| Formula | Symmetry | Case | Theory | Remark | Result | measured |
|---|---|---|---|---|---|---|
| orthorhombic NbWMo2 | Immm | - | r2SCAN+rVV10 | - | volume 16.1 Å³ per atom | - |
| CoCuAl5 | R3m | - | EAM (force field) | doubtful: it relaxed to a cell whose proportions differ from the given one's by over 8%; without LO-TO splitting | highest zone-center phonon 302 cm⁻¹ | - |
| triclinic TaWS3Te | P1 | neutral tungsten-on-tantalum antisite (WTa) (6-fold site), 24-atom cell, from the pure elements | DFT (LDA) | doubtful: it includes the strain energy of another functional's geometry | formation energy 0.82 eV | - |
| tetragonal Zr4GeSi (101) | P4/mcc | 6.2 Å film | r2SCAN+SOC | - | work function 3.24 eV | - |
| tetragonal Ba2SrAlO | P4/mmm | - | SevenNet-l3i5 (machine-learned potential) | - | volume 32.0 Å³ per atom | - |
| monoclinic Sc2C3N6 | C2/m | neutral carbon vacancy (VC) (site 1 of 2), 33-atom cell, from the pure elements | DFT-PBEsol | - | formation energy 2.36 eV | - |
| hexagonal ZnC | P63/mmc | - | HSE06+D3(BJ) | - | density of states within about 0.4 eV of the Fermi level 0.122 states/eV per atom | - |
| trigonal TaNbN2 | P3m1 | oxygen-on-nitrogen substitution (ON) (site 3 of 8), 3.12% O | DFT-HSE06 | - | density of states within about 0.4 eV of the Fermi level 0.102 states/eV per atom | - |
| InGa3N4 | Pmm2 | - | DFT-HSE06 | - | calculated widest gap near the Fermi level 2.047 eV; calculated gap between filled and empty levels 2.047 eV | InGa3N4 (alloy, P63mc): band gap = 2.55 eV (film, 105 nm, 295 K, optical transmission) |
| RhZn2Al6 | P31m | neutral Al vacancy (13-fold site), 27-atom cell | DFT-HSE06 | - | density of states within about 0.4 eV of the Fermi level 0.301 states/eV per atom | - |
| hexagonal Hf3Rh2Al3 | P-62m | - | DFT-r2SCAN | - | density of states within about 0.4 eV of the Fermi level 0.452 states/eV per atom | - |
| tetragonal Ni6SnSe2 (100) | I4mm | 3.6 Å film | DFT-r2SCAN | - | surface energy 1.28 J/m² | - |
| CaHf2Ir2 | I4/mmm | (100) surface, 4.4 Å film | DFT-HSE06 | doubtful: it includes the strain energy of another functional's geometry | surface energy 1.53 J/m² | - |
| trigonal Bi2STeCl2 | P3m1 | iodine-on-chlorine substitution (ICl) (site 1 of 2), 1 in 8 | r2SCAN+D3(BJ) | - | substitution energy 0.66 eV | - |
| NbIr | Pmma | Ga substituting for Ir (site 1 of 2), 1 in 12 | r2SCAN+D3(BJ)-ATM+SOC | doubtful: the average over energy may be far from the value at the Fermi level itself, and can even change the other way | density of states within about 0.4 eV of the Fermi level 0.790 states/eV per atom | - |
| monoclinic InAlS3 | C2/m | free-standing 2D crystal, 1 layer | DFT (LDA) | - | calculated band gap 1.67 eV | - |